{"compound": "hexagonal CsPt₃Tl₅", "space_group": "#191", "method": "r2SCAN", "V/N [Å³/atom]": 29.9}
{"compound": "rhombohedral MgPd₂In₂Sn", "space_group": "#160", "method": "r2SCAN", "V/N [Å³/atom]": 21.4}
{"compound": "monoclinic ordered Ga₁.₅Al₀.₅O₃", "space_group": "#8", "method": "r2SCAN", "V/N [Å³/atom]": 10.2}
{"compound": "tetragonal HoRhIrSi₂", "space_group": "#129", "method": "r2SCAN", "V/N [Å³/atom]": 16.2}
{"compound": "Ir6Sn4GeB2", "space_group": "Amm2", "method": "r2SCAN", "V/N [Å³/atom]": 16.1}
{"compound": "hexagonal ScBe₅", "space_group": "#191", "method": "r2SCAN", "V/N [Å³/atom]": 10.4}
{"compound": "triclinic NaLi₃SiO₄", "space_group": "#1", "method": "r2SCAN", "V/N [Å³/atom]": 10.0, "expt.": "NaLi3SiO4 (I41/a): volume = 10.20 Å³/atom (293 K, diffraction)"}
{"compound": "HeV10Si4", "space_group": "I422", "system": "no spin", "method": "r2SCAN", "V/N [Å³/atom]": 13.4}
{"compound": "rhombohedral La₂NSe", "space_group": "#166", "method": "r2SCAN", "V/N [Å³/atom]": 23.1}
{"compound": "KCoS2", "space_group": "P-3m1", "method": "r²SCAN+rVV10", "V/N [Å³/atom]": 18.2}
{"compound": "CuAlSiSe4", "space_group": "I-4", "method": "r²SCAN+rVV10", "V/N [Å³/atom]": 22.8}
{"compound": "tetragonal YSbS", "space_group": "#139", "method": "r²SCAN+rVV10", "V/N [Å³/atom]": 23.6}
{"compound": "Zn3S2Cl2", "space_group": "Cm", "method": "r2SCAN", "V/N [Å³/atom]": 22.6}
{"compound": "tetragonal SrPdO₂", "space_group": "#123", "method": "r2SCAN", "V/N [Å³/atom]": 14.1}
{"compound": "rhombohedral ScZrN₂", "space_group": "#166", "method": "r2SCAN", "V/N [Å³/atom]": 11.7}
{"compound": "villiaumite (NaF)", "method": "r2SCAN", "V/N [Å³/atom]": 12.1, "expt.": "volume = 12.49 Å³/atom (341 K, diffraction)"}